Q: What does r²SCAN give for the lutetium manganese silicide LuMn2Si2 (space group I4/mmm, No. 139) (remark: doubtful; without LO-TO splitting)?
A: The ω_max(Γ) is 396 cm-1.

Q: What does PET-OMAD-S (machine-learned potential) give for ordered Sn0.125Ge0.625Si0.25 (space group Cmm2, No. 35) (remark: without LO-TO splitting)?
A: The ω_max(Γ) is 369 cm-1.

Task: estimate the LDA result for CaY2SnC (space group P4/mmm) (remark: without LO-TO splitting).
Answer: ω_max(Γ) 439 cm-1

Q: What does GGA-PBEsol give for EuSb2O4I (space group P4/mmm) (remark: without LO-TO splitting)?
A: The ω_max(Γ) is 454 cm-1.

Task: estimate the MACE-MPA-0 (machine-learned potential) result for GaBAs2 (space group R3m, No. 160) (at 2.5 GPa) (remark: without LO-TO splitting).
Answer: ω_max(Γ) 395 cm-1

Task: estimate the Stillinger-Weber (force field) result for ordered Hg0.5Zn0.5S0.5Se0.5 (space group P63mc, No. 186) (remark: without LO-TO splitting).
Answer: ω_max(Γ) 409 cm-1

Task: estimate the GGA-PBEsol result for tetragonal BaO2 (space group I4/mmm, No. 139) (+1.5% shear strain between [001] and [110]) (remark: without LO-TO splitting).
Answer: ω_max(Γ) 919 cm-1
When unstrained BaO2 (I4/mmm) is measured, the highest zone-centre phonon is 843 cm⁻¹ (powder, Raman).

Q: What does r²SCAN give for Ga2Al3Sb5 (space group C2) (remark: without LO-TO splitting)?
A: The ω_max(Γ) is 315 cm-1.

Task: estimate the r²SCAN result for Mg6Ga3Si2Ge (space group C2, No. 5) (-2.4% biaxial strain in the (001) plane) (remark: without LO-TO splitting).
Answer: ω_max(Γ) 366 cm-1

Q: What does PET-OMat-S (machine-learned potential) give for intermetallic CuMg3Zn2 (space group Amm2, No. 38) (remark: without LO-TO splitting)?
A: The ω_max(Γ) is 278 cm-1.

Task: estimate the PET-OMat-S (machine-learned potential) result for intermetallic MnRhPtIn (space group F-43m, No. 216) (remark: without LO-TO splitting).
Answer: ω_max(Γ) 185 cm-1

Q: What does HISS give for the lutetium iron silicide LuFe2Si2 (space group I4/mmm, No. 139) (remark: without LO-TO splitting)?
A: The ω_max(Γ) is 476 cm-1.

Task: estimate the HSEsol result for intermetallic MgLaAg2Al (space group I-4m2, No. 119) (remark: without LO-TO splitting).
Answer: ω_max(Γ) 267 cm-1

Task: estimate the MACE-MPA-0 (machine-learned potential) result for intermetallic VPt5 (space group P4/mmm, No. 123) (remark: without LO-TO splitting).
Answer: ω_max(Γ) 241 cm-1

Q: What does GGA-PBEsol give for the sodium nickel oxide Na2NiO2 (space group P-3m1, No. 164) (remark: without LO-TO splitting)?
A: The ω_max(Γ) is 440 cm-1.

Task: estimate the r²SCAN result for Sr2IrRuFe2Pb4 (space group C222, No. 21) (remark: doubtful; without LO-TO splitting).
Answer: ω_max(Γ) 194 cm-1